Q: What does r2SCAN meta-GGA give for a (110) slab of tetragonal Fe5AlSi4 (space group P4/mmm) (spin-paired calculation)?
A: The work function is 4.89 eV.

Task: estimate the phonons alone in r²SCAN, at 300 K result for tetragonal Ag8Al (space group I4/mmm).
Answer: mean free path of electrons at 300 K 23.2 nm and phonon-limited resistivity at 300 K in r2SCAN, with any correction for spin-orbit coupling 4.52 μΩ cm

Task: estimate the r2SCAN meta-GGA result for trigonal Sb4AsSe7 (space group P-3m1).
Answer: lowest plasma frequency of any direction 1.42 eV, highest plasma frequency of any direction 2.50 eV, plasma frequency along a 2.50 eV, plasma frequency along b 2.50 eV, plasma frequency along c 1.42 eV and root-mean-square Fermi velocity 4.05 10⁵ m/s

Q: What does HSE06, on the structure from r²SCAN+U, of the electrons alone, at long wavelengths give for CuV2O6 (space group P-1)?
A: The birefringence is 0.152 and the refractive index is 2.125.

Task: estimate the r²SCANh, of the electrons alone, at long wavelengths result for stannite Cu2ZnGeS4 (space group I-42m).
Answer: birefringence 0.117 and refractive index 2.635
Measurements on Cu2ZnGeS4 (I-4) find a refractive index of 2.65 (at 886 nm, variable-angle spectroscopic ellipsometry).

Task: estimate the r2SCAN meta-GGA result for hexagonal MgMn2 (space group P63/mmc).
Answer: shear modulus 50 GPa and Young's modulus 114 GPa

Task: estimate the Boltzmann equation in r²SCAN, with Mg's mass set to 65.4 result for zincblende MgS (temperature: 300, grain: 20, mass of: Mg, mass: 65.4).
Answer: mean lattice thermal conductivity in grains of 20 nm at 300 K by the Boltzmann equation in r2SCAN, with one element's mass changed 5.60 W/(m K)

Task: estimate the r²SCAN+rVV10 result for the (001) surface of Sb2OTe2 (space group P4/nmm) (remark: perhaps lowered by a distortion).
Answer: surface energy 0.22 J/m²